DFT results

scheelite-type LuVO4 (I41/a), substitutional erbium impurity at the vanadium site, site fraction 1/8
functional: HISS
remark: doubtful
calculated largest spacing between adjacent energy levels near the Fermi level: 2.903 eV
expt.: undoped LuVO4 (I41/amd): band gap = 3.79 eV (normal-incidence reflectance maximum)

monoclinic ordered Cs0.4Li0.6At (C2/m), substitutional lead impurity at the lithium site (6-fold site), site fraction 1/9
functional: r²SCAN+rVV10
total magnetization of the cell: 0.999 Bohr magnetons
maximum atom-resolved spin moment: 0.508 Bohr magnetons

TaIrNi4 (F-43m)
functional: LAK
remark: doubtful: it includes the strain energy of another functional's geometry
formation energy from the elements: -0.22 eV per atom

monoclinic Fe2Pt2Pd5 (C2/m)
functional: MACE-MPA-0 (machine-learned potential)
remark: without LO-TO splitting
top zone-centre optical mode: 199 cm-1

tetragonal VWPd4 (P4/mmm)
functional: r2SCAN meta-GGA
volume per atom: 14.6 Å³ per atom

Sc4CN (C2/m)
functional: MACE-MPA-0 (machine-learned potential)
volume per atom: 16.7 Å³ per atom

tetragonal HfTa3C4 (I4/mmm), neutral carbon vacancy defect (next to 1 Hf and 5 Ta), 32-atom host supercell
functional: HSEsol
DOS near E_F (about ±0.4 eV): 0.255 states/eV per atom

CdSnO3 (P21/m), (010) surface, 8.1 Å film
functional: DFT (PBEsol)
ionisation energy: 5.97 eV